Computed values

Crystal, Space group, System, measured, Method, Remark, Result
trigonal Rh2Ga2Ge, P-3m1, -, -, PBEsol, -, mean atomic volume 15.4 Å³/atom
cubic Ti3Cu, Pm-3n, "neutral Cu vacancy defect (Vac_{Cu}), 32-atom cell", -, r2SCAN+rVV10, -, N(E) within ~0.4 eV of E_F 1.172 states/eV per atom
orthorhombic Ag2ZnSnS2Te2, Fmm2, "neutral Ag-on-Te antisite defect (Ag_{Te}), 32-atom cell", -, r²SCAN, -, average outward displacement of the defect's nearest neighbors 0.004 Å; max. displacement of host atoms 0.439 Å
HfTa2NbC4, R3m, "(11-20) surface, 7.9 Å film", -, r²SCAN, -, surface energy per unit area 3.50 J m-2
orthorhombic AlB7Sb8, Imm2, -, -, r²SCAN, -, directional harmonic mean hole mass ⟨1/m_h*⟩⁻¹ 0.231 m₀; ΔE_mix vs. P42/mnm AlSb and P42/mnm BSb 106.8 meV atom⁻¹
ZnPb3Si2, Pn-3m, -, -, r²SCAN, doubtful, N(E) within ~0.4 eV of E_F 0.471 states/eV per atom
orthorhombic Zr2Ni2In, Cmmm, "(110) surface, 11.3 Å film", -, PBEsol, -, surface energy per unit area 2.09 J m-2
Mg2Ru2Sn, -, "(100) film, about 10 Å thick (on the ordered crystal's own axes)", -, HSE06, "doubtful: the cells may be in different spin or electronic states, so their differences needn't come from the stated change", work function Φ 3.81 eV
trigonal Ti6Pb2O, P-3m1, "(10-10) surface, 10.3 Å film", -, PBEsol+DMFT, -, largest long-lived d-shell local moment in the paramagnetic state 0.514 μ_B; max. d-shell μ_inst 1.709 μ_B; mass enhancement m*/m 1.462
orthorhombic Ti2Ga, Cmcm, "(001) surface, 9.1 Å film", -, PET-OMat-S (machine-learned potential), -, surface energy per unit area 1.65 J m-2
monoclinic Ir3Cu4Al3, P2/m, -, -, PET-OMat-S (machine-learned potential), -, mean atomic volume 14.0 Å³/atom
cubic Ba2UCoO6, Fm-3m, -, -, PBEsol+U, -, net magnetization 0.30 μB per atom
monoclinic Mo2ReS5Te, Cm, -, -, r2SCAN+D3(BJ), -, mean atomic volume 19.2 Å³/atom
trigonal Mg2HgZnS4, P3m1, "(11-20) surface, 8.0 Å film", -, r²SCAN, -, ionization potential 6.33 eV
trigonal Pt3Pd2Zn4, P-3m1, "(11-20) surface, 6.4 Å film", -, r2SCAN+D3(BJ)-ATM, -, theoretical E_gap 0.00 eV
Sc3Co2Pd, P4/mmm, -, -, r²SCAN, -, mean atomic volume 16.3 Å³/atom
PtNiAl2, -, "(110) film, about 8 Å thick, with Fe for the outermost Al", -, r²SCAN, -, N(E) within ~0.2 eV of E_F 0.723 states/eV per atom; degree of spin polarisation around E_F -45.07 %; largest local magnetic moment (spin contribution) 3.379 μ_B
cubic Nb4InTe4Se4, F-43m, "neutral Nb-on-Se antisite defect (Nb_{Se}), 52-atom cell", -, MS1, "doubtful: the cells may differ in a second way, such as a distortion that only some of them made, so their differences needn't come from the stated change", N(E) within ~0.4 eV of E_F 0.433 states/eV per atom
orthorhombic KTlCu2Cl4, I222, "(010) surface, 14.7 Å film", -, PBEsol, -, surface energy per unit area 0.15 J m-2
tetragonal Ca2Au4AgAl3, P-4m2, "neutral Ca vacancy defect (Vac_{Ca}), 30-atom cell, from the pure elements", -, BEEF-vdW, doubtful: it includes the strain energy of another functional's geometry, ΔE_f 2.75 eV
CaFeNiAs2, I-4m2, "(100) surface, 6.0 Å film", -, WC, not the ground state, theoretical E_gap 0.00 eV
tetragonal Au5In, P4/mmm, "Ga at the In position (Ga_{In}), 1 in 4", -, PBEsol+D3(BJ), -, N(E) within ~0.4 eV of E_F 0.322 states/eV per atom
monoclinic TaW2Mo3C3, Cm, "neutral Mo vacancy defect (Vac_{Mo}) (site 2 of 3), 27-atom cell", -, OFR2, -, N(E) within ~0.4 eV of E_F 0.432 states/eV per atom
La2YNi2B2N3, I4/mmm, "C substituting for N (next to 1 B), 1 in 15", -, LDA, -, N(E) within ~0.4 eV of E_F 0.368 states/eV per atom
Ru2Co3Ni, P3m1, "(11-20) surface, 3.9 Å film", -, PBEsol, -, net magnetization 0.97 μB per atom
monoclinic FePt3Au2, C2/m, -, -, SevenNet-l3i5 (machine-learned potential), -, mean atomic volume 15.7 Å³/atom
Al3InGa2Te6, Cm, -, -, PET-OMat-S (machine-learned potential), -, "VRH shear modulus G 16.16 GPa; isotropic Young's modulus in the Voigt–Reuss–Hill (VRH) scheme 37.91 GPa; max. Γ phonon freq. (computed cell) 246.9 cm^-1; ΔE_mix vs. C2/m In2GaTe3 and C2/m Al2GaTe3 -5.432 meV atom⁻¹; ν (Hill average) 0.173; speed of sound (longitudinal, polycrystalline) 2.679 km/s"
3R beta-CuCNS, R3m, "Sn at the Cu position (Sn_{Cu}), 1 in 8", "undoped CuCNS (beta, hexagonal (rhombohedral), R3m): band gap = 3.6 eV (powder, UV-visible absorption)", PBEsol0, -, theoretical largest energy gap near the Fermi level 2.186 eV; theoretical energy gap between occupied and unoccupied states 0.000 eV; M_tot per cell 1 μ_B
monoclinic CaTe3O8, C2/c, -, -, MACE-MPA-0 (machine-learned potential), -, ΔE_f -1.62 eV per atom
HfTi7N8, Cmmm, -, -, SOGGA, -, N(E) within ~0.4 eV of E_F 0.418 states/eV per atom
tetragonal MgGa2GeN4, I-42m, "(100) surface, 9.2 Å film", -, HSE06, -, theoretical E_gap 0.92 eV
MoTe2, P63mc, "sheet, 3 layers", "MoTe2 (P63/mmc): electron affinity = 4.14 eV (film, 5.6 nm, UPS valence edge combined with the Tauc gap)", MS1, doubtful, E_vac − E_CBM 3.85 eV